DFT results

tetragonal SrPtCuGa2 (P4/nmm, #129) by AM05 (remark: doubtful: it includes the strain energy of another functional's geometry) => heat of formation -0.6 eV per atom
cubic SrNbF6 (Fm-3m, #225), -1.2% strain applied along the [110] axis by PET-OMat-S (machine-learned potential) => E(ε) − E(0) 0.198 meV/atom, σ_uniaxial (tensile > 0) -0.233 GPa
orthorhombic PtCuF4 (Immm, #71) by LDA+SOC => magnetic moment per atom 0.1 μ_B/atom
orthorhombic Fe4Co3Mn (Pmmm, #47) by PBEsol+DMFT => largest paramagnetic-state d-shell local moment at long times 1.244 μ_B, largest instantaneous d-shell magnetic moment 2.254 μ_B, mass enhancement factor 2.189
beta-oxygen (R-3m, #166) by rev-vdW-DF2 => bulk modulus 5 GPa [measured: O2 (solid): bulk modulus 3.6 GPa (7 K)]
tetragonal ZrSiO4 (zirconium silicate) (I41/amd, #141), ε_biax = -1% in the (110) plane by SevenNet-0 (machine-learned potential) => E(ε) − E(0) 2.150 meV/atom, ⟨σ∥⟩ (tension positive) -3.054 GPa
tetragonal VNi (P4/mmm, #123) by PBEsol => bulk modulus 227 GPa
orthorhombic NbMoSi (Pnma, #62), pressure: 5 GPa by r2SCAN => maximum distance from Mo to its first-shell neighbors 3.006 Å, volume change -2.105 %
FePt2Ga (P4/mmm) by r2SCAN => volume per atom 14 Å3/atom
rhombohedral Mg3CrO6 (R3, #146), in the unit cell of Mg3MoO6 by r2SCAN => average distance from each atom to its closest neighbor 1.879 Å, average distance from the Cr site to its 6 nearest neighbors 1.874 Å
tetragonal Na2Bi2O2SSe (P4mm, #99) by LDA => volume per atom 18 Å3/atom
tetragonal ordered TiMnCoGa0.5Al0.5 (P-4m2, #115) by PET-OMat-S (machine-learned potential) => elastic stiffness c44 95.46 GPa, Hill-averaged Poisson ratio 0.290, aggregate compressional wave velocity VP 6.351 km s⁻¹, polycrystalline transverse sound velocity 3.455 km s⁻¹, Debye temperature derived from elastic moduli 493.8 K
trigonal Mg6Ni2Ag (P-3m1, #164) by r2SCAN => crystallographic density Dx 3.994 g/cm3, average distance from each atom to its closest neighbor 2.687 Å, unit-cell edge length a 4.572 Å, c 8.522 Å, average distance from the Ni site to its 14 nearest neighbors 2.992 Å
orthorhombic MoCr2C (Cmcm, #63) by PBEsol => average DOS within approximately ±0.2 eV of the Fermi level 0.722 states/eV per atom
tetragonal NpRu2Si2 (I4/mmm, #139) by PET-OMat-S (machine-learned potential) => volume per atom 17 Å3/atom [measured: volume 16.33 Å³/atom (diffraction)]
monoclinic Ti3N2O (C2/m, #12) by PBEsol => average DOS within approximately ±0.4 eV of the Fermi level 0.433 states/eV per atom, Hill-averaged shear modulus GH 156.7 GPa, VRH Young's modulus 393.6 GPa, Hill-averaged Poisson ratio 0.256, aggregate compressional wave velocity VP 9.308 km s⁻¹, polycrystalline transverse sound velocity 5.330 km s⁻¹